LDA (VWN) predicts that AuCu (space group Pm-3m) (under biaxial strain of -2.4% in the (001) plane) has a calculated band gap Eg of 0.0 eV.
r2SCAN predicts that Bi2Te3O10 (space group C2/c) has a calculated band gap Eg of 3.1 eV.
mBEEF gives BiGaAs2 (space group R3m) a calculated band gap Eg of 0.0 eV.
r2SCAN+rVV10 predicts that K2NiCoH6 (space group P-3m1) has a calculated band gap Eg of 0.0 eV.
r2SCAN predicts that YFe2GeP (space group I4mm) (-1.2% [110] uniaxial strain) has a calculated band gap Eg of 0.0 eV.
r2SCANh predicts that Cd2Pb3SnS6 (space group P3m1) has a calculated band gap Eg of 1.0 eV.
PBEsol+DMFT predicts that TiCo6Si5 (space group Cmmm) (at 6 GPa) has a calculated band gap Eg of 0.0 eV.
HSE06+D3(BJ) predicts that TaW3S4Se4 (space group Imm2) (under biaxial strain of -0.8% in the (010) plane) has a calculated band gap Eg of 0.0 eV.
In the lab, HgTe (F-43m) shows a band gap of 0 eV (a semimetal, at an unstated temperature). HSE06 gives HgTe (mercury(II) telluride) (space group P6422) a calculated band gap Eg of 0.0 eV.
In experiments on Se (hexagonal, P3121), the band gap is 1.74 eV (300 K, direct). GW (G0W0 from PBEsol) gives Se (elemental selenium) (space group Pm-3m) a calculated band gap Eg of 0.0 eV.
Experimentally, unstrained LaTaN2O (phase not stated) has an optical gap of 2.0 eV (powder, diffuse reflectance onset). PBEsol predicts that LaTaN2O (space group Fmmm) (under biaxial strain of +0.5% in the (100) plane) has a calculated band gap Eg of 0.7 eV.
As measured, PbSnO3 (Fd-3m) at ambient pressure has a band gap of 2.8 eV (powder, UV-vis diffuse reflectance). OFR2 predicts that PbSnO3 (lead metastannate) (space group R-3) (at 6 GPa) has a calculated band gap Eg of 2.6 eV.